Computed values

* SnTiPb2O6 (Pmm2), +2.4% isotropic strain within the (001) plane: DFT (PBEsol) longest distance from O to its first shell of neighbours 2.120 Å, strain normal to the (001) plane -2.395 %
* Sn2Al2FeMn (P-4m2), -3.6% biaxial strain in (001), no Poisson relaxation: DFT (PBEsol) net moment 0.41 μB per atom
* VNbO4 (I4_1md): PET-OMat-S (machine-learned potential) volume 11.6 Å³ per atom
* HgVTi (I4mm): DFT (PBE) (remark: doubtful: the cells may be in different spin or electronic states, so their differences needn't come from the stated change) density of states within about 0.2 eV of the Fermi level 1.118 states/eV per atom, mean Fermi velocity 2.455 10⁵ m/s
* HfSSe (P3m1), +3% shear strain between [0001] and [1-100]: PBE+D3(BJ) mean distance to the nearest neighbour 2.578 Å, shortest distance from Hf to its first shell of neighbours 2.534 Å, longest distance from Hf to its first shell of neighbours 2.671 Å
* ordered Sn0.3Si0.7 (R3m): GFN1-xTB (tight binding) volume 24.8 Å³ per atom
* ZnSe (Fm-3m): revPBE density of states within about 0.2 eV of the Fermi level 0.275 states/eV per atom, mean Fermi velocity 4.496 10⁵ m/s, shear modulus (Hill average) 33.47 GPa, Young's modulus (Hill average) 85.89 GPa, elastic constant C11 107.1 GPa, elastic constant C12 45.39 GPa [expt.: ZnSe (F-43m): shear modulus 29.1 GPa, Young's modulus 67 GPa (polycrystal, standard CVD)]
* ZrSiTe, sheet: PET-MAD-S 1.6 (machine-learned potential) (remark: without LO-TO splitting) top optical phonon 316 cm⁻¹
* PbSnGeSi (Pmm2), +1.5% isotropic strain within the (001) plane: PW91 density of states within about 0.4 eV of the Fermi level 0.101 states/eV per atom
* MgCaTe2 (P3m1): DFT (PBEsol) volume 38.1 Å³ per atom
* ordered Ta0.5Nb0.5C (P-6m2): DFT (PBE) volume 13.2 Å³ per atom
* L12 GaPt3: PET-MAD-S 1.6 (machine-learned potential) energy of formation -0.47 eV per atom [expt.: formation enthalpy -165 kJ/mol (powder, direct synthesis calorimetry at 1373 K)]
* ordered SnS0.25Se0.75 (Pm): r2SCAN+rVV10 volume 26.7 Å³ per atom
* Mg2GeSiP4 (I-4), at 10 GPa: DFT (PBEsol) lattice constant a 5.941 Å, lattice constant c 8.232 Å, density 3.122 g/cm³, mean distance to the nearest neighbour 2.258 Å, mean distance from the P site to its 4 nearest neighbours 2.345 Å
* Al2B2N3As (Pmm2), at 2 GPa: DFT (PBEsol) (remark: doubtful) hole mass (harmonic mean over directions) 0.397 m_e
* Ga3PAsSb (P3m1): DFT-LDA energy of formation -0.23 eV per atom